orthorhombic Mn2FeCo (space group Immm), +0.8% biaxial strain in the (001) plane by PBEsol -> cell volume per atom 10.8 Å³ per atom
trigonal WMo2Se6 (space group P3m1) by GFN1-xTB (tight binding) (remark: doubtful: it relaxed to a cell whose proportions differ from the given one's by over 8%) -> cell volume per atom 19.5 Å³ per atom
fcc platinum by LDA -> cell volume per atom 14.8 Å³ per atom [expt.: volume = 15.09 Å³/atom (diffraction)]
tetragonal AlNiCu (space group I4mm) by PBEsol -> cell volume per atom 11.7 Å³ per atom
monoclinic ordered Mg0.25Zn0.75O (space group Cm), Cm order with 46% unlike pairs by PBEsol -> cell volume per atom 11.9 Å³ per atom
monoclinic Fe3CoPt8 (space group P2/m) by PET-OMat-S (machine-learned potential) (remark: not the ground state) -> cell volume per atom 14.5 Å³ per atom
Mn2Sb (space group P4/nmm) by SevenNet-l3i5 (machine-learned potential) (remark: not the ground state) -> cell volume per atom 16.6 Å³ per atom [expt.: volume = 18.17 Å³/atom (diffraction)]
trigonal calcium phosphide (Ca3P2) (space group P-3m1), +2% uniaxial strain along [11-20] by PBEsol -> cell volume per atom 25.0 Å³ per atom
hexagonal WReS2Se2 (space group P-6m2), at 6 GPa by LDA -> cell volume per atom 16.9 Å³ per atom
tetragonal KMgYN2 (space group P-4m2), at 4 GPa by LDA -> cell volume per atom 18.9 Å³ per atom
BaPt5 (space group P6/mmm), -0.5% biaxial strain in the (11-20) plane by PET-MAD-S 1.6 (machine-learned potential) -> cell volume per atom 19.2 Å³ per atom
rhombohedral Ta4Mo2RuCo (space group R-3m) by MACE-MPA-0 (machine-learned potential) -> cell volume per atom 15.9 Å³ per atom